First-principles data

SnMnAgTlCl6 (space group No. 146), cell parameters taken from TlAgMnSnBr6 by MS2 -> maximum atom-resolved spin moment 4.417 μ_B
Ni3Pt5 (space group No. 65) by DFT (PBEsol) -> magnetic moment per atom 0.36 Bohr magnetons per atom
Ca4Au2O (space group P21/m) by r2SCAN meta-GGA -> volumetric mass density 5.152 g/cm³, average nearest-neighbor distance ⟨dNN⟩ 2.431 Å, lattice parameter a 6.717 Å, b-axis lattice constant 6.965 Å, lattice parameter c 8.239 Å, conventional unit cell angle β 107.5 degrees
C10H9BrClNO2 (space group No. 4), under 8 GPa by HSE06+D3 -> electron band mass 1.86 m_e
TiRb2H5 (space group No. 123) by PBEsol+DMFT -> calculated bandgap 0.33 eV
CClAs (space group No. 107), under 1.5 GPa by PBEsol+D3(BJ) -> electron band mass 0.81 m_e
PtFeB2 (space group No. 38), cell parameters taken from FeCoB2 by AM05 -> electronic DOS in a window of about ±0.2 eV centered on the Fermi energy 0.481 states/eV per atom, average vF 3.065 10⁵ m/s, spin polarisation of the electronic states near the Fermi level -23.04 %, maximum atom-resolved spin moment 0.491 μ_B
NbHf2ScO8 (space group No. 119), cell parameters taken from AlHf2NbO8 by LMBJ -> calculated bandgap 4.04 eV
Ti3Sr2O8 (space group No. 12) by DFT (PBEsol) -> calculated lowest direct bandgap 2.973 eV
H5NCl2 (space group No. 44), under +1.8% shear between [010] and [001] by PET-OMat-S+D3(BJ) (machine-learned potential) -> energy relative to the unstrained structure 0.030 meV atom⁻¹, shearing stress (τ) 0.036 GPa
PbBaI (space group No. 166) by vdW-DF-cx -> min. optical phonon freq. at Γ (imag. as negative) 38.60 cm-1
Au3AgCo3 (space group No. 107) by PET-OMat-S (machine-learned potential) -> c44 43.54 GPa, polycrystalline Poisson's ratio ν (Hill average) 0.420, aggregate compressional wave velocity VP 3.473 km s⁻¹, vt (polycrystal) 1.291 km s⁻¹, ΘD (elastic) 176.9 K
BaVS2H (space group P4/mmm) by DFT (PBEsol) -> magnetic moment per atom 0.00 Bohr magnetons per atom
Pd3Mo (space group No. 194) by HSE06 hybrid DFT -> min. optical phonon freq. at Γ (imag. as negative) 93.19 cm-1
LiCa2AgCl6 (space group R3), -1% biaxial strain in the (0001) plane by optPBE-vdW -> electron band mass 0.55 m_e
cubic HgCsCl3 by r2SCAN meta-GGA -> V/N 30.3 Å³ per atom [expt.: volume = 32.20 Å³/atom (diffraction)]
AlCu2Pt3 (space group No. 65) by optB88-vdW -> electronic DOS in a window of about ±0.4 eV centered on the Fermi energy 0.360 states/eV per atom
MoSrF6 (space group No. 225) by WC (remark: without LO-TO splitting) -> maximum zone-center phonon frequency (no LO-TO splitting) 650 cm-1
Co6HfTaTiSi6 (space group Fmm2) by TM -> calculated bandgap 0.00 eV
L10 iron platinum (space group No. 123) by MACE-MPA-0 (machine-learned potential) -> V/N 14.1 Å³ per atom [expt.: volume = 13.70 Å³/atom (diffraction)]
Sn3Cu6AuNi2 (space group No. 44), under 20 GPa by WC -> electronic DOS in a window of about ±0.4 eV centered on the Fermi energy 0.369 states/eV per atom
PbBi2HfO6 (space group R3) by MACE-MPA-0+D3(BJ) (machine-learned potential) -> bulk modulus B 81 GPa
In8CuAuNi2 (space group No. 89), under +1.5% shear between [001] and [110] by HSEsol -> electronic DOS in a window of about ±0.4 eV centered on the Fermi energy 0.348 states/eV per atom
AgNi3Ir4 (space group No. 115) by r2SCAN meta-GGA -> formation energy 0.17 eV atom⁻¹
manganese(III) fluoride (space group No. 221) by DFT (PBEsol) -> magnetic moment per atom 1.00 Bohr magnetons per atom
MnCaO2 (space group No. 123) by DFT-LDA (remark: not the ground state) -> formation energy -2.62 eV atom⁻¹
Cu4Al3 (space group C2/m) by AM05 (remark: doubtful: it includes the strain energy of another functional's geometry) -> formation energy -0.15 eV atom⁻¹
ordered Ge0.75Si0.25C (space group No. 187) by GFN1-xTB (tight binding) (remark: doubtful: it relaxed to a cell whose proportions differ from the given one's by over 8%) -> calculated lowest direct bandgap 1.929 eV
BiSc4S3 (space group No. 47) by DFT (PBEsol) -> formation energy -1.57 eV atom⁻¹
CrCu2Pd (space group Fm-3m) by PBEsol+DMFT (remark: not the ground state) -> highest long-lived on-site d-electron moment in the paramagnetic (PM) phase 4.371 μ_B, maximum equal-time d-shell moment 4.447 μ_B
ZnScInO4 (space group No. 160), biaxially strained by +2% in the (0001) plane by DFT-LDA -> calculated lowest direct bandgap 1.648 eV
FeRhCaGe2 (space group No. 119) by TASK -> electronic DOS in a window of about ±0.2 eV centered on the Fermi energy 0.800 states/eV per atom, spin polarisation of the electronic states near the Fermi level -43.09 %, maximum atom-resolved spin moment 2.824 μ_B